With PET-MAD-S 1.6 (machine-learned potential), we obtain for monoclinic ordered TlAlPSb$_{0.5}$As$_{0.5}$ (Pm) an atomic volume of 27 Å³ per atom.

With DFT (r2SCAN), we obtain for the (110) cubic YPdGe surface (F-43m) (film 6.8 angstroms in thickness) a DOS within ~0.2 eV of E$_{F}$ of 0.630 states/eV per atom.

With DFT (PBE), we obtain for a neutral Ga vacancy (next to 1 As and 3 P) in CuPt-ordered Ga2PAs (R3m) (28-atom cell, from the pure elements) (remark: doubtful: it includes the strain energy of another functional's geometry) a ΔE$_{f}$ of 3.6 eV.

Calculations on the (11-20) rhombohedral Ni$_{2}$H surface (R-3m) (film 5.1 angstroms in thickness) with DFT (PBE) yield a separation of the film's two opposite outermost atomic planes of 3.849 angstrom and a minimum distance between any two atoms of 1.715 angstrom.

With HSE06@PBE, we obtain for tetragonal ordered LuSi$_{2}$Ta$_{0.5}$Nb$_{0.5}$O$_{8}$ (P-4m2) a calculated bandgap of 5.0 eV.

Calculations on a freestanding sheet of monoclinic ordered InTe$_{0.5}$Se$_{0.5}$ (Cm) (thickness of 2 layers) with PET-OMat-S+D3(BJ) (machine-learned potential) yield a cleavage energy E$_{cl}$ of 0.3 J/m^2.

Calculations on trigonal WNbS$_{2}$Se$_{2}$ (P3m1) with GFN1-xTB (tight binding) yield a DOS within ~0.4 eV of E$_{F}$ of 0.523 states/eV per atom.

Calculations on a neutral Al vacancy (site 1 of 3) in InAl5N6 (R3) (24-atom cell, from the pure elements) with DFT (PBEsol) yield a ΔE$_{f}$ of 9.2 eV.

Calculations on B1 germanium carbide with DFT (LDA) yield a DOS within ~0.2 eV of E$_{F}$ of 0.423 states/eV per atom and a Fermi velocity averaged over the Fermi surface of 6.912 10⁵ m/s.

Calculations on a freestanding sheet of rhombohedral chromium silicon tritelluride (R-3) (thickness 1 layer) with r2SCAN+rVV10 yield a ΔH$_{f}$ of -0.3 eV per atom.

Calculations on the (010) FeB-type titanium monosilicide surface (Pnma) (film 3.6 angstroms in thickness) with DFT (PBE) yield a surface energy σ of 1.9 J/m^2.

Calculations on BaNi2Bi2O8 (R-3) with MACE-MPA-0 (machine-learned potential) (remark: doubtful: it relaxed to a cell whose proportions differ from the given one's by over 8%) yield a Voigt–Reuss–Hill shear modulus of 26.22 GPa, an E$_{VRH}$ of 67.65 GPa, a c$_{11}$ of 114.7 GPa, a c$_{12}$ of 59.67 GPa, a c$_{13}$ of 30.44 GPa and a c$_{33}$ of 57.47 GPa.

With DFT (PBEsol), we obtain for fluorite-type AuGa$_{2}$ an atomic volume of 19 Å³ per atom. Measurements on it find a volume of 18.57 Å³/atom (diffraction).

Calculations on a Hf$_{Ti}$ center in α-titanium (P6$_{3}$/mmc) (sublattice concentration 1/36) with DFT (PBE) yield a lattice parameter a of 2.946 angstrom, a lattice parameter c of 4.667 angstrom, an average distance from the dopant site to its 12 nearest neighbors of 2.955 angstrom and a volume change per atom of 0.852 %.

With PET-OMat-S (machine-learned potential), we obtain for monoclinic OsNi$_{3}$B$_{4}$ (Pm) a ΔH$_{f}$ of -0.2 eV per atom.

With DFT (PBE), we obtain for Zr2Sc2InGa (P-6m2) a ΔH$_{f}$ of -0.3 eV per atom.